Calculated properties

When SrCaAuCu (Amm2) is calculated with PET-OMAD-S (machine-learned potential) (remark: without LO-TO splitting), the highest-frequency Γ mode without LO–TO splitting is 169 1/cm.
When In3Al3P2Sb4 (P3m1) is calculated with r2SCAN meta-GGA (remark: without LO-TO splitting), the highest-frequency Γ mode without LO–TO splitting is 416 1/cm.
We ran DFT (PBEsol) on Rb2ZnO2 (I4/mmm) (remark: without LO-TO splitting) and found that its highest-frequency Γ mode without LO–TO splitting is 755 1/cm.
We ran r2SCAN meta-GGA on WNb (#227) (fixed TaNb cell) and found that its electronic DOS in a window of about ±0.2 eV centered on the Fermi energy is 0.795 states/eV per atom, its average Fermi velocity is 6.111 10⁵ m/s, its orientationally averaged unscreened plasma frequency is 7.368 eV and its directionally averaged resistivity–mean free path product is 6.834 10⁻¹⁶ Ω m².
When ordered Mg0.5Cd0.25Zn0.25O (#8) (ε_biax = +1% in the (001) plane, all other strains zero) is calculated with DFT (PBEsol) (remark: without LO-TO splitting), the highest-frequency Γ mode without LO–TO splitting is 540 1/cm.
We ran r²SCAN+D3(BJ)-ATM on ordered Mg0.4Zn0.6Se (#139) and found that its mean atomic volume is 19.2 Å³/atom.
We ran r2SCAN meta-GGA on Cs2SrRuO6 (Fm-3m) (remark: doubtful) and found that its formation enthalpy is -1.58 eV per atom.
When Ta3Ir6Cu2Au (#71) is calculated with MACE-MPA-0 (machine-learned potential), the bulk elastic modulus is 271 GPa.
We ran DFT-LDA on MoInOCl4 (#5) (remark: doubtful) and found that its magnetic moment per atom is 0.00 Bohr magnetons per atom.
When Zn2VN3 (#36) is calculated with DFT (PBEsol), the calculated E_g^dir is 1.361 eV. As measured, Zn2VN3 (alloy, P63mc) has a band gap of 2.15 eV (film, optical transmittance edge).
When Ti2TaGe3 (#47) is calculated with MACE-MPA-0 (machine-learned potential) (remark: without LO-TO splitting), the highest-frequency Γ mode without LO–TO splitting is 259 1/cm.
We ran r²SCAN+rVV10 on GeSiC (#44) and found that its calculated band gap E_g is 0.00 eV.
When LaPtNAs (#129) is calculated with HSE06 hybrid DFT, the calculated band gap E_g is 0.00 eV.
We ran r2SCAN meta-GGA on Rb2CrF5 (#123) (biaxially strained by +3% in the (001) plane) and found that its calculated band gap E_g is 2.88 eV.
We ran MACE-MPA-0 (machine-learned potential) on VNi2 (#63) (remark: without LO-TO splitting) and found that its highest-frequency Γ mode without LO–TO splitting is 234 1/cm.
We ran HSE06 hybrid DFT on ZrTa2SiC2 (#186) and found that its electronic DOS in a window of about ±0.4 eV centered on the Fermi energy is 0.294 states/eV per atom.
We ran HSE12s on HfIrSi2 (#31) and found that its mean atomic volume is 15.1 Å³/atom.
When GaAlPN (#25) is calculated with DFT-LDA (remark: without LO-TO splitting), the highest-frequency Γ mode without LO–TO splitting is 593 1/cm.
When MgAg2SiTe4 (#121) is calculated with DFT (PBEsol), the harmonic mean of the directional hole effective masses is 0.197 m_e, the G_Hill is 13.89 GPa, the isotropic Young's modulus in the Voigt–Reuss–Hill (VRH) scheme is 37.90 GPa, the stiffness matrix element C11 is 58.92 GPa and the stiffness matrix element C12 is 41.64 GPa.
We ran rev-vdW-DF2 on ZrSi2-type HfSi2 and found that its calculated band gap E_g is 0.00 eV. Measurements on it find a band gap of 0 eV (metallic, no gap).
We ran DFT (PBEsol) on NbRhSi (#216) and found that its mean atomic volume is 16.6 Å³/atom. When NbRhSi (Pnma) is measured, the volume is 14.48 Å³/atom (diffraction).
When BeMg3S2Se2 (#160) is calculated with r2SCAN meta-GGA (remark: without LO-TO splitting), the highest-frequency Γ mode without LO–TO splitting is 584 1/cm.
We ran r2SCAN meta-GGA on Cs2TiF6 (#225) and found that its median energy of optical excitations is 13.00 eV.
We ran TASK on Ba3SnS4O (#160) and found that its electron effective mass m* is 0.93 m_e.